Computed values

compound	symmetry	case	experiment	functional	remark	result
gallium nitride	-	-	band gap = 3.39 eV (300 K)	HSE06	-	theoretical bandgap energy 2.94 eV
InAl3N3As	P3m1, trigonal	-	-	r2SCAN+D3(BJ)	doubtful: the k-mesh, or the interpolation on it, may be too coarse	DOS near EF (about ±0.2 eV) 0.125 states/eV per atom
Ba2ZrMoO6	Fm-3m	-2.4% uniaxial strain along [111]	-	LDA	doubtful	largest atomic spin magnetic moment 0.001 μB
Li2PdH4	I4/mmm	-	-	PBEsol	-	formation energy -0.35 eV atom⁻¹
W2CoAg	Pmmm, orthorhombic	on the lattice of Ru2CoAg	-	PBE	doubtful	net magnetic moment μ 0.05 Bohr magnetons per atom
Hf3VWC5	R3m	-	-	r2SCAN	-	V/N 11.2 Å3/atom
ordered MoSe1.5Te0.5	P3m1, trigonal	-1.5% biaxial strain in the (0001) plane	-	PBE+D3(BJ)	-	perpendicular strain ε⊥ along the (0001) normal 0.642 %
L1₁-ordered PtCu	-	at 12 GPa	-	PBEsol	-	V/N 12.8 Å3/atom
Ga4TeSeS2	P3m1	+0.5% biaxial strain in the (0001) plane	-	rVV10	-	theoretical bandgap energy 0.16 eV
PdCuAuSn	Pmm2, orthorhombic	-1.2% biaxial strain in the (100) plane	-	PBE	-	DOS near EF (about ±0.2 eV) 0.362 states/eV per atom; E_strained − E_unstrained 2.252 meV/atom; mean in-plane stress (negative in compression) -1.886 GPa
InGaPSb	P3m1, trigonal	-	-	PBE	-	bulk modulus B0 49 GPa
SnReS2Se2	P3m1	+1% biaxial strain in the (0001) plane	-	rev-vdW-DF2	-	DOS near EF (about ±0.2 eV) 0.483 states/eV per atom; E_strained − E_unstrained 2.103 meV/atom; mean in-plane stress (negative in compression) 1.680 GPa
ZrMoPI	Pmm2	-	-	LDA	doubtful: it includes the strain energy of another functional's geometry	formation energy -0.55 eV atom⁻¹
GaAlBN3	P3m1	-	-	PET-MAD-S 1.6 (machine-learned potential)	-	V/N 9.2 Å3/atom
Cd3ZnS4	P-43m	-	-	PBEsol+D3(BJ)	-	V/N 22.6 Å3/atom
NbCoAl10	R-3, rhombohedral	-	-	PBE	-	V/N 15.5 Å3/atom
C15 LaNi2	-	+1.5% biaxial strain in the (111) plane	unstrained LaNi2 (phase not stated): band gap = 0 eV (a metal, no gap)	PBEsol	-	theoretical bandgap energy 0.00 eV
GeSi2O6	C222, orthorhombic	+1.6% uniaxial strain along [100]	-	LDA	-	theoretical bandgap energy 4.21 eV
InAlGa2S6	Cm, monoclinic	+1.5% uniaxial strain along [010], other dimensions held	-	HSE06@PBE	-	theoretical bandgap energy 2.40 eV
BiTaO4	I41/a	on the lattice of BiVO4	-	WC	-	electron effective mass 1.01 mₑ
In3GaP4	Cm	+1.5% biaxial strain in the (001) plane	-	PBE	-	cell length a 15.55 Å; lattice parameter b 4.186 Å; c-axis length 7.116 Å; theoretical density 4.389 g/cm³; ⟨dNN⟩ 2.498 Å; smallest first-neighbour distance of phosphorus 2.433 Å
O3-nickel dioxide	-	started as R-3m	-	PBE+D3(BJ)	-	theoretical density 4.600 g/cm³; ⟨dNN⟩ 1.880 Å; cell length a 2.814 Å; c-axis length 14.32 Å; minimum distance from Ni to any other atom 1.880 Å
Al4AsPSb2	Pm, monoclinic	at 4.5 GPa	-	PBE	doubtful	static k value 12.1
Hf2NSe	Pmm2, orthorhombic	-	-	PBE	-	DOS near EF (about ±0.2 eV) 0.481 states/eV per atom; mean Fermi speed 3.622 10⁵ m/s
BeFeNi2	P4/mmm, tetragonal	+1.5% biaxial strain in the (001) plane	-	PBEsol	-	net magnetic moment μ 0.80 Bohr magnetons per atom
rocksalt zirconium nitride	Fm-3m, cubic	-	volume = 11.99 Å³/atom (diffraction)	SCAN	-	V/N 12.0 Å3/atom
YPtBi	F-43m	-	-	PBE	-	lowest zone-center optical phonon frequency (negative if imaginary) 111.3 1/cm
CuSbF4	Cmmm, orthorhombic	-	-	PBEsol	-	V/N 14.7 Å3/atom
SnGeSe2	-	sheet	-	LDA	doubtful	electron affinity 3.85 eV
stannite-type copper manganese tin sulfide	-	-	ordered moment = 4.28 μB (single crystal, for Mn, 2 K, single-crystal neutron diffraction)	r2SCAN	-	DOS near EF (about ±0.2 eV) 0.034 states/eV per atom; spin polarization near the Fermi level 17.45 %; largest atomic spin magnetic moment 4.195 μB
ordered GaP0.5As0.5	P3m1, trigonal	P3m1 order with 33% unlike pairs	-	PET-OMat-S+D3(BJ) (machine-learned potential)	-	V/N 21.5 Å3/atom
HfZrPtP	P21/m, monoclinic	-	-	PBE	-	theoretical density 11.33 g/cm³; ⟨dNN⟩ 2.609 Å; cell length a 5.409 Å; lattice parameter b 3.720 Å; c-axis length 7.673 Å; β (conventional cell) 109.7 °